compound & symmetry & system & experiment & functional & average volume per atom [Å3/atom] \\
\hline
Y2Ni2Ga & Immm & +1.5% biaxial strain in the (001) plane & - & DFT-LDA & 17 \\
In$_{5}$Ga$_{3}$Sb$_{8}$ & I$\bar{4}$m2 & - & - & r2SCAN meta-GGA & 33 \\
Fe & Fm-3m & at 2.5 GPa & Fe (Fm-3m) at ambient pressure: volume 11.58 Å³/atom (diffraction) & PET-OMAD-S (machine-learned potential) & 10 \\
KIrSe$_{2}$ & R$\bar{3}$m & - & - & r2SCAN+rVV10 & 23 \\
Hf$_{3}$TiIn & Imm2 & +2% uniaxial strain parallel to [100] & - & N12 & 21 \\
cubic BaMoO$_{3}$ & - & biaxially strained by +2.4% in the (001) plane & - & PBEsol+U & 13 \\
AuBSe$_{2}$ & I$\bar{4}$2d & - & - & WC & 19 \\
BaCa$_{2}$MgSi$_{2}$O$_{8}$ & P$\bar{3}$ & - & volume 12.38 Å³/atom (diffraction) & DFT (PBEsol) & 12 \\
Ge$_{5}$Si$_{2}$C & P3m1 & - & - & HISS & 19 \\
NbSe2H & R3m & - & - & rev-vdW-DF2 & 17 \\
RuCo2Ni2 & R-3m & -0.8% biaxial strain in the (0001) plane & - & DFT (PBEsol) & 11 \\
B$_{5}$P$_{2}$AsBiSb & P1 & - & - & PET-OMat-S (machine-learned potential) & 15 \\
Nb$_{2}$N & R$\bar{3}$m & - & - & DFT (PBEsol) & 13 \\
ZnAlAsSe & R3m & - & - & SevenNet-0+D3(BJ) (machine-learned potential) & 23 \\
ScPS & P4/nmm & - & - & r2SCAN meta-GGA & 17 \\
Sr$_{2}$GeO$_{4}$ & I4/mmm & - & - & vdW-DF3-opt2 & 13 \\
TiW & P4/nmm & - & - & SG4 & 16 \\
rock-salt CaSe & Fm-3m & +1% uniaxial strain along [111] & - & r2SCAN meta-GGA & 26 \\
HfTi4VN6 & P4/mmm & - & - & PET-OMAD-S (machine-learned potential) & 10 \\
zincblende HgTe & - & +3% uniaxial strain parallel to [111] & unstrained HgTe (F-43m): volume 33.85 Å³/atom (diffraction) & Stillinger-Weber (force field) & 34 \\
RuB & Immm & - & - & PET-MAD-S 1.6 (machine-learned potential) & 10 \\
RbMg$_{4}$P$_{2}$As & P4/mmm & - & - & sX-LDA & 23 \\
Na$_{3}$Ag$_{2}$AuF$_{6}$ & C2/m & biaxially strained by +0.8% in the (001) plane & - & SevenNet-0 (machine-learned potential) & 17 \\
Be$_{5}$Pd & F$\bar{4}$3m & - & - & TPSS & 9 \\
BaMgAg2Al2 & P-3m1 & - & - & HISS+SOC & 24 \\
Sr$_{3}$CdS$_{4}$ & Pm$\bar{3}$m & - & - & DFT (PBEsol) & 25 \\
BaSrO$_{4}$ & Pmmn & m/n superlattice, m = 2, n = 2 & - & MACE-MPA-0 (machine-learned potential) & 17 \\
Ba$_{2}$AgGa & R3m & - & - & SevenNet-l3i5 (machine-learned potential) & 45 \\
Sc$_{2}$InY$_{2}$N$_{5}$ & I4mm & - & - & DFT (PBEsol) & 13 \\
CdZnI$_{3}$Br & P1 & - & - & r2SCAN+D3(BJ) & 39 \\
ZrPd$_{2}$Zn & I4/mmm & - & - & r2SCAN meta-GGA & 16 \\
TaWN & P31m & - & - & r2SCAN-L & 13 \\